Calculations on CrGe₃La (No. 194) (biaxially strained by -2% in the (0001) plane) with revPBE yield an electronic density of states near the Fermi level (within about 0.2 eV) of 0.362 states/eV per atom, a spin polarization ratio near the Fermi energy of -60.86 % and a largest atomic spin magnetic moment of 1.363 Bohr magnetons. Measurements on unstrained CrGe3La (P63/mmc) find an ordered moment of 1.22 μB (for Cr, by neutron diffraction).
With r2SCAN, we obtain for BRuY (No. 189) (lattice parameters set to ScRuB values) (remark: doubtful) an electronic density of states near the Fermi level (within about 0.2 eV) of 0.656 states/eV per atom.
With r2SCAN, we obtain for L12 Fe3Pt (Pm-3m) an electronic density of states near the Fermi level (within about 0.2 eV) of 0.947 states/eV per atom, an average Fermi velocity of 3.059 10⁵ m/s, a spin polarization ratio near the Fermi energy of -79.92 % and a largest atomic spin magnetic moment of 3.073 Bohr magnetons. Experiment gives it an ordered moment of 2.7 μB (ordered fcc, for Fe).
Calculations on AsTi (No. 225) with AM05 yield an electronic density of states near the Fermi level (within about 0.2 eV) of 0.745 states/eV per atom, an average Fermi velocity of 4.498 10⁵ m/s, an isotropic shear modulus μ (Hill approximation) of 67.73 GPa, a modulus of elasticity (Hill average) of 172.7 GPa, an elastic constant C11 of 310.8 GPa and an elastic constant C12 of 36.24 GPa.
With revPBE, we obtain for fcc Pt an electronic density of states near the Fermi level (within about 0.2 eV) of 1.929 states/eV per atom and an average Fermi velocity of 3.934 10⁵ m/s.
With LDA, we obtain for O₃S₃W₂ (No. 35) (remark: doubtful) an electronic density of states near the Fermi level (within about 0.2 eV) of 0.046 states/eV per atom.
With LDA, we obtain for an atomically thin sheet of Cr₃Se₄ an electronic density of states near the Fermi level (within about 0.2 eV) of 0.476 states/eV per atom, a spin polarization ratio near the Fermi energy of 86.00 % and a largest atomic spin magnetic moment of 3.837 Bohr magnetons.
Calculations on an atomically thin sheet of S₄VW (biaxial strain ε_∥ = -1.5%) with PBE yield an electronic density of states near the Fermi level (within about 0.2 eV) of 0.528 states/eV per atom, a total energy per atom referenced to zero strain of 6.794 meV/atom and an average in-plane stress (tensile positive) of -2.380 N/m.
Calculations on Si₄TaTi₃ (No. 6) with r2SCAN+rVV10 yield an electronic density of states near the Fermi level (within about 0.2 eV) of 0.455 states/eV per atom.
Calculations on ReSTe₃V (No. 156) (external pressure of 2 GPa) with LDA yield an electronic density of states near the Fermi level (within about 0.2 eV) of 0.886 states/eV per atom.
With PBEsol, we obtain for S₂Se₂SnV (No. 156) (biaxially strained by +2% in the (0001) plane) an electronic density of states near the Fermi level (within about 0.2 eV) of 0.483 states/eV per atom, a spin polarization ratio near the Fermi energy of 79.30 % and a largest atomic spin magnetic moment of 1.201 Bohr magnetons.
With LAK, we obtain for CoNiGe4 (R-3m) an electronic density of states near the Fermi level (within about 0.2 eV) of 0.242 states/eV per atom.
Calculations on Rh₂TiZn (No. 225) with LDA (remark: doubtful) yield an electronic density of states near the Fermi level (within about 0.2 eV) of 0.145 states/eV per atom.
Calculations on Cd₃PbSe₂Te₂ (No. 160) with r2SCAN (remark: doubtful) yield an electronic density of states near the Fermi level (within about 0.2 eV) of 0.082 states/eV per atom.
Calculations on WMoO2S2 (P-6m2) (at 4 GPa) with PBE+D3(BJ) yield an electronic density of states near the Fermi level (within about 0.2 eV) of 0.112 states/eV per atom.
Calculations on MoReS₄ (No. 187) (external pressure of 1 GPa) with r2SCAN+rVV10 yield an electronic density of states near the Fermi level (within about 0.2 eV) of 0.389 states/eV per atom, a spin polarization ratio near the Fermi energy of 58.62 % and a largest atomic spin magnetic moment of 0.543 Bohr magnetons.